DFT results

Formula; Space group; Theory; Remark; Result; measured
KAlF₄; P4/mbm; r2SCAN; -; mean atomic volume 13.0 A^3/atom; volume 13.06 Å³/atom (diffraction)
K₃LuI₆; C2; r2SCAN+rVV10; -; computed Eg 4.12 eV; -
CsCl-type LaMg (110) surface; -; PBE; -; work function φ 3.21 eV; -
Ir₃Au-covered ruthenium (0001) strained by −1% and held at 170 °C under 10000 Pa; -; RPBE; counted from water less hydrogen; ΔE(O*) 0.81 eV; -
ZnTe grown at 1000 °C (anion share 0.31) with P at a doping level of 10^16.89 cm⁻³; -; VASP (PBEsol); -; "common logarithm of the number of holes per cubic centimeter 18.61; log10 of the compensating charge density in cm⁻³ 14.15; dopant chemical potential relative to saturation -1.25 eV"; -
LaPtP; P6₃/mmc; r2SCAN+rVV10; -; "ρ 9.63 g/cc; energy above the convex hull of competing phases -112 meV/atom; crystal binding energy relative to isolated atoms 6.18 eV/atom; total density of states (TDOS) at EF 0.29 per eV per atom"; -
Pt2Al; Fm-3m; PBE; -; "ρ 14.03 g/cc; energy above the convex hull of competing phases 59 meV/atom; crystal binding energy relative to isolated atoms 5.63 eV/atom; total density of states (TDOS) at EF 0.34 per eV per atom"; -
BeCN₂; Pmc2₁; r2SCAN+rVV10; -; heat of formation -0.60 eV/atom; -
GaSb, doped with 10^19.26 cm⁻³ Zn, grown at 415 °C with anion share 0.55 and 10^−4 bar of hydrogen, annealed at 350 °C; -; HSE (33% exact exchange) defect energies in mass action; an upper limit; log10 of the compensating charge density in cm⁻³ 12; -
tetragonal LiBO₂; -; r2SCAN; -; "electron Fröhlich coupling constant α 1.79; Fröhlich polaron binding energy for electrons 217.1 meV; Fröhlich polaron mass for electrons 0.755 m_e; Fröhlich coupling constant for holes 3.32; binding energy of the large hole polaron 413.3 meV; Fröhlich polaron mass for holes 3.895 m_e"; -
Rb₂NaAgH₄; I-4; r2SCAN; -; magnetization M 0.00 Bohr magnetons per atom; -
VO3 (threefold site) adjacent to Nb in HfO₂ with Δμ(O) = −1 eV; -; our DFT code (r2SCAN, Freysoldt); -; "first-electron trap depth 2.25 eV; structural relaxation energy associated with the first electron 1.16 eV; effective correlation energy U_eff 0.356 eV; binding energy -0.493 eV"; -
CsLaRh₄P₄; P4/mmm; r2SCAN; -; mean atomic volume 20.1 A^3/atom; -
GaIn3As4 at −2% strain; -; golden rule with model ε(q) on k·p from HSE with spin-orbit coupling, exact exchange interpolated by composition; -; log10 of the direct Auger recombination coefficient for electrons -28.48 cm⁶/s; -
Nb₃GaN; Cmcm; r2SCAN; -; "ρ 8.29 g/cc; energy above the convex hull of competing phases 8 meV/atom; crystal binding energy relative to isolated atoms 6.19 eV/atom; total density of states (TDOS) at EF 0.45 per eV per atom"; -
Ag3NbTe4; P-43m; r2SCAN with spin-orbit coupling; -; "ΔSO (r2SCAN+SOC) 0.298 eV; VB-edge spin splitting Δv from r2SCAN 2 meV; conduction-band-edge spin splitting calculated with r²SCAN 0.000 meV; r2SCAN Rashba coefficient αR at the CBM 0.04 eV Å; valley splitting at the valence band maximum (r2SCAN) 0.000 meV"; -